crystal & space group & theory & atomic volume [Å³/atom] & experimental value \\
\hline
Ba$_6$O & R$\bar{3}$, #148 & r²SCAN+rVV10 & 49.5 & - \\
Ta3Nb2C5 & I4/mmm & r2SCAN & 11.2 & - \\
tetragonal thallium indium selenide & I4/mcm, #140 & r2SCAN & 28.9 & volume 27.77 Å³/atom (diffraction) \\
Ag$_3$Si$_5$As$_6$ & I$\bar{4}$3m, #217 & r²SCAN+rVV10 & 20.5 & - \\
Mg$_4$PbO$_5$ & I4/m, #87 & HSE06 & 11.3 & - \\
YHI2 & P63/mmc & r²SCAN+rVV10 & 26.6 & - \\
Mg3W4Se4S4Cl6 & P3 & r²SCAN+rVV10 & 21.8 & - \\
NaLaBe4N4 & I422 & HSE06 & 11.0 & - \\
Al$_3$Ba & Cmcm, #63 & r2SCAN & 26.3 & - \\
Ti3P-type Nb3Si & P42/n & r2SCAN & 17.0 & volume 16.95 Å³/atom (diffraction) \\
ordered Cs$_{0.5}$Rb$_{1.5}$MgVF$_6$ & P6$_3$/mmc, #194 & r²SCAN+U & 15.7 & - \\
BeCuP & P4/nmm, #129 & r2SCAN & 12.5 & - \\
Sn$_4$PdIr$_3$ & P2$_1$/c, #14 & LDA & 18.9 & - \\
Sn$_2$YRbO$_6$ & P2$_1$/c, #14 & r²SCAN+rVV10 & 13.9 & - \\
Ga$_5$InO$_3$N$_4$ & P6$_3$/mmc, #194 & HSE06 & 11.5 & - \\
TiGe & Cmcm, #63 & r2SCAN & 16.0 & - \\
Sr$_2$PtO$_2$H$_2$S$_2$ & P2$_1$/c, #14 & r2SCAN & 17.2 & - \\
RuO2 & I41/amd & r2SCAN & 12.0 & RuO2 (P42/mnm): volume 10.45 Å³/atom (diffraction) \\
ordered Zr$_{0.5}$Ti$_{0.5}$Se$_2$ & P2/m, #10 & rev-vdW-DF2 & 23.3 & volume 23.13 Å³/atom (diffraction) \\
TcMo$_7$Zn$_{23}$CuN$_{32}$ & Cm, #8 & r²SCANh & 12.0 & - \\
GaY$_3$Te$_2$ & C2/m, #12 & PBEsol & 27.2 & - \\
ordered LiMg$_{0.4}$Cd$_{0.4}$Zn$_{0.2}$TeBr & Pmn2$_1$, #31 & r2SCAN & 29.8 & - \\
GeNb3N4 & P-3m1 & r2SCAN & 11.1 & - \\
Sr$_2$Ge$_5$N$_8$ & Pmn2$_1$, #31 & PBEsol & 13.9 & - \\